Computed values

| Crystal | Space group | System | Functional | Remark | Electron affinity [eV] | observed |
|---|---|---|---|---|---|---|
| Al4PBi2Sb | P3m1 | (11-20) surface, 4.3 Å film | DFT-PBE | - | 3.6 | - |
| ordered Sc0.5In0.5N | - | thin (110)-oriented layer, approximately 9 Å thick, {100} in cubic notation, with aluminum replacing the outermost scandium | DFT-PBE | - | 4.1 | - |
| PbGeSSe(110) surface | Pmn2_1 | 7.6 Å thick | DFT-PBEsol | - | 3.7 | - |
| rhombohedral GeSe | - | two-dimensional crystal, layer number N = 1 | DFT (LDA) | doubtful | 3.8 | GeSe (Pnma): electron affinity 4.27 eV (ionisation energy less the band gap) |
| Al3PAs2 | I-4m2 | (100) surface, 7.9 Å film | DFT-PBEsol | - | 4.4 | - |
| molybdomenite (PbSeO3) | - | two-dimensional crystal, layer number N = 1 | rev-vdW-DF2 | - | 2.5 | - |
| FePdSi2(001) surface | P2_1 | 4.7 Å thick | optB86b-vdW | doubtful | 4.8 | - |
| rhombohedral Sb2Se3 | - | two-dimensional crystal, number of layers: 3 | r2SCAN+rVV10 | - | 4.9 | Sb2Se3 (Pnma): electron affinity 4.15 eV |
| PbSnSSe(11-20) surface | R3m | 6.3 Å thick | DFT (LDA) | - | 4.1 | - |
| BiSbSeTe2 | - | two-dimensional crystal | DFT (LDA) | - | 4.8 | - |
| wurtzite GaAs(10-10) surface | - | 13.7 Å thick | DFT-PBE | - | 4.0 | GaAs (F-43m): electron affinity 4.07 eV (300 K) |
| monoclinic AlNbO4(001) surface | C2/m | 18.7 Å thick | WC | - | 4.0 | - |